Computed values

Sr3HfSnO7 (I4mm) by SevenNet-l3i5 (machine-learned potential) → shear modulus (Hill average) 74.33 GPa, Young's modulus (Hill average) 187.0 GPa, elastic constant C11 255.6 GPa, elastic constant C12 53.69 GPa, elastic constant C13 74.57 GPa, elastic constant C33 243.8 GPa
Li$_2$ScTaS$_4$ (No. 10) by PET-OMAD-S (machine-learned potential) → shear modulus (Hill average) 42.22 GPa, Young's modulus (Hill average) 104.5 GPa
VW$_2$MoSi$_8$ (No. 65) by PET-OMat-S (machine-learned potential) → shear modulus (Hill average) 152.9 GPa, Young's modulus (Hill average) 365.5 GPa, Poisson's ratio (Hill average) 0.195, longitudinal speed of sound in a polycrystal 7.294 km/s, transverse speed of sound in a polycrystal 4.488 km/s, elastic Debye temperature 619.5 K
wurtzite HgTe (P63mc) by GGA-PBEsol (remark: doubtful) → shear modulus (Hill average) 12.64 GPa, Young's modulus (Hill average) 34.50 GPa, elastic constant C11 59.56 GPa, elastic constant C12 37.63 GPa, elastic constant C13 28.56 GPa, elastic constant C33 74.52 GPa; vs experimental value: HgTe (F-43m): shear modulus 14.7 GPa, Young's modulus 39.4 GPa (290 K, Hill average from single-crystal stiffnesses)
GaAl$_6$NAs$_6$ (No. 8) by PET-MAD-S 1.6 (machine-learned potential) → shear modulus (Hill average) 44.44 GPa, Young's modulus (Hill average) 111.5 GPa, Poisson's ratio (Hill average) 0.255, longitudinal speed of sound in a polycrystal 5.811 km/s, transverse speed of sound in a polycrystal 3.332 km/s, elastic Debye temperature 402.0 K
V2CoIrSi8 (R3m) by PET-OMat-S (machine-learned potential) → shear modulus (Hill average) 61.95 GPa, Young's modulus (Hill average) 162.0 GPa, elastic constant C11 190.2 GPa, elastic constant C12 122.8 GPa, elastic constant C13 88.36 GPa, elastic constant C33 292.2 GPa
PbSi$_5$C$_5$Sn (No. 8) by MACE-MPA-0 (machine-learned potential) → shear modulus (Hill average) 43.42 GPa, Young's modulus (Hill average) 110.9 GPa
LuAl$_3$O$_6$ (No. 146) by MACE-MPA-0 (machine-learned potential) → shear modulus (Hill average) 101.2 GPa, Young's modulus (Hill average) 258.2 GPa, elastic constant C11 368.8 GPa, elastic constant C12 161.2 GPa, elastic constant C13 97.53 GPa, elastic constant C33 303.0 GPa
SnGe (C2/m) by PET-OMat-S (machine-learned potential) → shear modulus (Hill average) 17.54 GPa, Young's modulus (Hill average) 46.93 GPa
AlNbO$_4$ (No. 88) by SevenNet-l3i5 (machine-learned potential) → shear modulus (Hill average) 39.31 GPa, Young's modulus (Hill average) 111.0 GPa, elastic constant C11 417.6 GPa, elastic constant C12 172.9 GPa, elastic constant C13 136.5 GPa, elastic constant C33 243.1 GPa
CdS (No. 186), on the lattice of CdSe by PET-OMAD-S (machine-learned potential) → shear modulus (Hill average) 19.19 GPa, Young's modulus (Hill average) 48.11 GPa, elastic constant C11 59.34 GPa, elastic constant C12 21.50 GPa, elastic constant C13 16.37 GPa, elastic constant C33 65.29 GPa; vs experimental value: unstrained CdS (P63mc): C11 90.7 GPa, C13 51 GPa; unstrained CdS (hexagonal, P63mc): shear modulus 15 GPa (293 K, polycrystal average from single-crystal data), Young's modulus 42 GPa (polycrystal, 293 K), C12 52.08 GPa (single crystal, 298 K), C33 93.61 GPa (single crystal, 298 K)
Heusler Co$_2$FeGa by PET-OMat-S (machine-learned potential) → shear modulus (Hill average) 85.50 GPa, Young's modulus (Hill average) 223.4 GPa, elastic constant C11 252.3 GPa, elastic constant C12 162.5 GPa, elastic constant C44 131.4 GPa, Poisson's ratio (Hill average) 0.306
ScInAlN3 (C2/m) by SevenNet-l3i5 (machine-learned potential) → shear modulus (Hill average) 83.87 GPa, Young's modulus (Hill average) 217.2 GPa, Poisson's ratio (Hill average) 0.295, longitudinal speed of sound in a polycrystal 7.144 km/s, transverse speed of sound in a polycrystal 3.852 km/s, elastic Debye temperature 572.2 K
Fe$_6$CoNi$_5$ (No. 123) by MEAM (force field) → shear modulus (Hill average) 66.16 GPa, Young's modulus (Hill average) 177.3 GPa, elastic constant C11 229.3 GPa, elastic constant C12 186.6 GPa, elastic constant C13 134.9 GPa, elastic constant C33 293.7 GPa
PtMgSe$_2$ (No. 12) by PET-MAD-S 1.6 (machine-learned potential) → shear modulus (Hill average) 26.88 GPa, Young's modulus (Hill average) 71.33 GPa, Poisson's ratio (Hill average) 0.327, longitudinal speed of sound in a polycrystal 3.745 km/s, transverse speed of sound in a polycrystal 1.900 km/s, elastic Debye temperature 229.7 K
TiFe (No. 221) by EAM (force field) → shear modulus (Hill average) 55.60 GPa, Young's modulus (Hill average) 147.4 GPa, elastic constant C11 175.2 GPa, elastic constant C12 124.0 GPa, elastic constant C44 92.83 GPa; vs experimental value: C11 310 GPa (B2 (CsCl type), ultrasonic resonance and velocity), C12 86 GPa (B2 (CsCl type), ultrasonic resonance and velocity), C44 74.9 GPa (B2 (CsCl type), ultrasonic resonance and velocity)
GaBAs$_2$ (No. 115) by PET-OMAD-S (machine-learned potential) → shear modulus (Hill average) 56.98 GPa, Young's modulus (Hill average) 141.8 GPa, elastic constant C11 178.6 GPa, elastic constant C12 34.61 GPa, elastic constant C13 60.96 GPa, elastic constant C33 162.0 GPa
Al2PAs (Pm) by PET-OMat-S+D3(BJ) (machine-learned potential) → shear modulus (Hill average) 42.65 GPa, Young's modulus (Hill average) 108.8 GPa, Poisson's ratio (Hill average) 0.275, Vickers hardness (empirical estimate) 6.439 GPa, longitudinal speed of sound in a polycrystal 6.670 km/s, transverse speed of sound in a polycrystal 3.713 km/s
InGaN$_2$ (No. 115) by PET-OMat-S (machine-learned potential) → shear modulus (Hill average) 76.15 GPa, Young's modulus (Hill average) 193.5 GPa, elastic constant C11 261.7 GPa, elastic constant C12 46.75 GPa, elastic constant C13 109.6 GPa, elastic constant C33 208.1 GPa
MoB$_2$ (No. 191), on the lattice of VB2 by PET-MAD-S 1.6 (machine-learned potential) → shear modulus (Hill average) 202.5 GPa, Young's modulus (Hill average) 529.3 GPa, elastic constant C11 676.0 GPa, elastic constant C12 282.9 GPa, elastic constant C13 381.2 GPa, elastic constant C33 680.4 GPa; vs experimental value: unstrained MoB2 (phase not stated): Young's modulus 569 GPa
Cd$_2$WMoO$_8$ (No. 3) by GGA-PBE → shear modulus (Hill average) 22.81 GPa, Young's modulus (Hill average) 63.85 GPa, Poisson's ratio (Hill average) 0.400, longitudinal speed of sound in a polycrystal 4.505 km/s, transverse speed of sound in a polycrystal 1.843 km/s
MnTe$_2$ (No. 205) by PET-OMat-S (machine-learned potential) → shear modulus (Hill average) 50.74 GPa, Young's modulus (Hill average) 120.1 GPa, elastic constant C11 154.0 GPa, elastic constant C12 17.93 GPa, elastic constant C44 41.63 GPa, Poisson's ratio (Hill average) 0.184
Li$_2$PtP$_2$O$_7$ (No. 74) by PET-OMat-S (machine-learned potential) → shear modulus (Hill average) 26.40 GPa, Young's modulus (Hill average) 63.17 GPa, Poisson's ratio (Hill average) 0.196, longitudinal speed of sound in a polycrystal 4.146 km/s, transverse speed of sound in a polycrystal 2.549 km/s, elastic Debye temperature 355.8 K
Cd$_4$PTe$_2$Br (No. 25) by PW91 → shear modulus (Hill average) 9.39 GPa, Young's modulus (Hill average) 25.48 GPa